{"compound": "LuYTi2O6", "space_group": "P4/mmm", "method": "SevenNet-0 (machine-learned potential)", "remark": "without LO-TO splitting", "top optical phonon [cm-1]": 702}
{"compound": "NiZn", "space_group": "R-3m", "system": "in the CuZn lattice", "method": "vdW-DF-cx", "computed band gap [eV]": 0.00}
{"compound": "MgPbO2", "space_group": "P4mm", "method": "rev-vdW-DF2", "hole mass (harmonic mean over directions) [m_e]": 1.364}
{"compound": "WMoSeTe3", "space_group": "P3m1", "system": "at 2 GPa", "method": "rev-vdW-DF2", "volume [Å³/atom]": 23.1}
{"compound": "cubic perovskite BaVO3", "method": "DFT-HSE06", "computed band gap [eV]": 0.00}
{"compound": "As2Te3 (arsenic(III) telluride)", "space_group": "C2/m", "system": "+1.6% uniaxial deformation along [100]", "method": "r²SCAN+rVV10", "lowest optical phonon at the zone centre (negative if imaginary) [cm⁻¹]": 37.83}
{"compound": "ordered Cd0.5Hg0.5Se0.5Te0.5", "space_group": "P3m1", "method": "MACE-MPA-0 (machine-learned potential)", "elastic constant C44 [GPa]": 10.93, "Poisson's ratio (Hill average)": 0.341, "longitudinal speed of sound in a polycrystal [km/s]": 2.860, "transverse speed of sound in a polycrystal [km/s]": 1.406, "elastic Debye temperature [K]": 145.3}
{"compound": "BaSi2 (barium disilicide)", "space_group": "P6/mmm", "method": "PBE+D3(BJ)", "volume [Å³/atom]": 24.1, "lab value": "volume = 26.87 Å³/atom (diffraction)"}
{"compound": "L12 TaCo3", "space_group": "Pm-3m", "method": "DFT-PBEsol", "density of states within about 0.2 eV of the Fermi level [states/eV per atom]": 0.978, "mean Fermi velocity [10⁵ m/s]": 2.592}
{"compound": "LaLuAl2O6", "space_group": "I-42m", "system": "+1% biaxial strain in the (001) plane", "method": "DFT-PBE", "remark": "doubtful", "hole mass (harmonic mean over directions) [m_e]": 1.216}
{"compound": "InPb2N", "space_group": "P63/mmc", "method": "MACE-MPA-0 (machine-learned potential)", "energy of formation [eV/atom]": 0.37}
{"compound": "delafossite copper scandium oxide", "space_group": "R-3m", "method": "SevenNet-l3i5 (machine-learned potential)", "volume [Å³/atom]": 13.0, "lab value": "volume = 12.75 Å³/atom (diffraction)"}
{"compound": "Bi3InSeSTe4", "system": "2D slab", "method": "PBE0@PBE", "remark": "doubtful", "ionization energy [eV]": 5.78}
{"compound": "alpha-trimanganese tetroxide", "method": "DFT-r2SCAN", "remark": "not the ground state", "volume [Å³/atom]": 11.3, "lab value": "volume = 11.21 Å³/atom (diffraction)"}
{"compound": "BaCu2SnSe4", "space_group": "Ama2", "system": "-2% biaxial strain in the (001) plane", "method": "DFT-PBE", "longest distance from Sn to its first shell of neighbours [Å]": 2.598, "strain normal to the (001) plane [%]": 1.288}
{"compound": "3R-molybdenum ditelluride", "space_group": "R3m", "method": "optB88-vdW", "remark": "without LO-TO splitting", "top optical phonon [cm-1]": 274, "lab value": "MoTe2 (P63/mmc): highest zone-centre phonon = 290 cm⁻¹ (micro-Raman)"}
{"compound": "HfGeSi2O8", "space_group": "P3m1", "method": "DFT-PBEsol", "energy of formation [eV/atom]": -2.57}
{"compound": "zinc-blende HfC", "space_group": "F-43m", "method": "PW91", "volume [Å³/atom]": 16.2}
{"compound": "4H-silicon carbide", "system": "under 12 GPa pressure", "method": "GW (G0W0@PBE)", "computed smallest direct gap [eV]": 4.376, "lab value": "SiC (3C, F-43m) at ambient pressure: smallest direct gap = 6.0 eV (298 K)"}
{"compound": "MoGeSi", "space_group": "I4mm", "method": "RPBE", "volume [Å³/atom]": 14.9}
{"compound": "LiHgH2", "space_group": "P4/mmm", "system": "under 10 GPa pressure", "method": "DFT-r2SCAN", "density of states within about 0.2 eV of the Fermi level [states/eV per atom]": 0.122}
{"compound": "TiSiC2", "space_group": "P3m1", "system": "biaxially strained by -1.5% in the (0001) plane", "method": "DFT-HSE06", "computed smallest direct gap [eV]": 2.204}
{"compound": "ordered Hf0.75Zr0.25Se2", "space_group": "I-42m", "method": "SevenNet-l3i5 (machine-learned potential)", "volume [Å³/atom]": 24.0}
{"compound": "Ga3AlAs4", "space_group": "I-42m", "system": "+1% uniaxial strain along [100]", "method": "GFN1-xTB (tight binding)", "energy relative to the unstrained cell [meV/atom]": 0.397, "uniaxial stress, positive in tension [GPa]": 0.531}